Calculated properties

Calculations on MoZrTiSi₆ in #3 with PET-MAD-S 1.6 (machine-learned potential) yield an atomic volume of 14.5 Å^3/atom. With DFT-PBEsol, we obtain for Sc2AsPO8 in I-4m2 (+0.75% biaxial strain in the (001) plane) an atomic volume of 11.2 Å^3/atom. Calculations on NiTi₇Si₈ in #6 (-2.25% biaxial strain in the (001) plane) with PET-OMat-S (machine-learned potential) yield an atomic volume of 14.2 Å^3/atom. Calculations on NiFeO₂ in #156 with SevenNet-0 (machine-learned potential) yield an atomic volume of 10.1 Å^3/atom. Calculations on stannite-type ZnCu₂GeTe₄ (+2% biaxial strain in the (100) plane) with PBE+D3(BJ) yield an atomic volume of 27.1 Å^3/atom. Calculations on NiO in Fm-3m (+1.6% biaxial strain in the (110) plane) with rigid-ion Morse (force field) (remark: not the ground state) yield an atomic volume of 9.4 Å^3/atom. In the lab, unstrained NiO (Fm-3m) shows a volume of 9.12 Å³/atom (diffraction). With PBE+D3, we obtain for ordered CdS₀.₅Se₀.₅ in #160 an atomic volume of 27.2 Å^3/atom. With PBE+U, we obtain for Mn₄LuBaO₇ in #9 an atomic volume of 14.5 Å^3/atom. With AM05, we obtain for L12 Pb₃La in #221 an atomic volume of 29.8 Å^3/atom. Experiment gives it a volume of 29.52 Å³/atom (diffraction). With DFT-PBEsol, we obtain for Ir₃Mo₇ in #156 an atomic volume of 14.9 Å^3/atom. Calculations on GaB₄N₅ in #160 with DFT-r2SCAN yield an atomic volume of 6.9 Å^3/atom. Calculations on NiCo₂Fe₃ in #164 with DFT-PBEsol yield an atomic volume of 11.0 Å^3/atom. Calculations on Mo2PtAg in Pmm2 (-1% uniaxial strain along [001]) with EAM (force field) yield an atomic volume of 16.6 Å^3/atom. Calculations on cubic diamond (carbon) (+1.5% biaxial strain in the (001) plane) with DFT-PBEsol yield an atomic volume of 5.8 Å^3/atom. Experiment gives unstrained C (Fd-3m) a volume of 5.67 Å³/atom (283 K, diffraction). With PET-MAD-S 1.6 (machine-learned potential), we obtain for Mg₄GeSiO₈ in #156 (-0.8% uniaxial strain along [0001]) an atomic volume of 10.6 Å^3/atom. Calculations on ordered Si₀.₅Ge₀.₅ in #156 (+1.2% biaxial strain in the (0001) plane) with PET-OMAD-S (machine-learned potential) yield an atomic volume of 21.6 Å^3/atom. With DFT-PBEsol, we obtain for alpha-caesium lead bromide an atomic volume of 40.6 Å^3/atom. Measurements on CsPbBr3 (Pm-3m) find a volume of 40.45 Å³/atom (diffraction). With DFT-PBEsol, we obtain for ordered Cd₀.₅Zn₀.₅S in #156 an atomic volume of 21.9 Å^3/atom. With PET-OMat-S (machine-learned potential), we obtain for SiC in P63mc an atomic volume of 10.5 Å^3/atom. In experiments on SiC (24-layer polytype, R3m), the volume is 10.37 Å³/atom (diffraction). Calculations on titanium(IV) oxide in #227 with DFT-PBEsol yield an atomic volume of 24.2 Å^3/atom. In the lab, TiO2 (P42/mnm) shows a volume of 10.41 Å³/atom (diffraction). With PBE+U, we obtain for Co₅Gd₂Si₈ in #164 an atomic volume of 14.2 Å^3/atom. With DFT (LDA), we obtain for TiHfMg₂O₆ in #225 an atomic volume of 11.8 Å^3/atom. Calculations on Al₄C₂Ge in #160 with LAK yield an atomic volume of 14.3 Å^3/atom. With PET-OMat-S (machine-learned potential), we obtain for Al₂PbTe₄ in #97 an atomic volume of 33.3 Å^3/atom. Calculations on HfSi₂Ge₃ in #156 with DFT-PBEsol yield an atomic volume of 23.4 Å^3/atom. With DFT-r2SCAN, we obtain for CoPd3Ge2Si2 in Pm an atomic volume of 14.6 Å^3/atom. With MACE-MPA-0 (machine-learned potential), we obtain for PdPt₃Ir₂Si₃ in #38 an atomic volume of 14.5 Å^3/atom. With PET-MAD-S 1.6 (machine-learned potential), we obtain for Al₇Pt₃ in #229 (-3% biaxial strain in the (110) plane) an atomic volume of 16.4 Å^3/atom. With DFT-PBE, we obtain for TiHfGe₂Si₂ in #22 (+1.6% biaxial strain in the (010) plane) an atomic volume of 16.7 Å^3/atom. With RPBE, we obtain for RhMo in #123 an atomic volume of 15.0 Å^3/atom. With PET-MAD-S 1.6 (machine-learned potential), we obtain for wurtzite zinc monoselenide in #186 (-3% biaxial strain in the (0001) plane) an atomic volume of 21.8 Å^3/atom. As measured, unstrained ZnSe (P63mc) has a volume of 22.39 Å³/atom (diffraction). Calculations on AlGa₂PAs₂ in #156 (-1.2% uniaxial strain along [0001]) with PW91 yield an atomic volume of 22.5 Å^3/atom.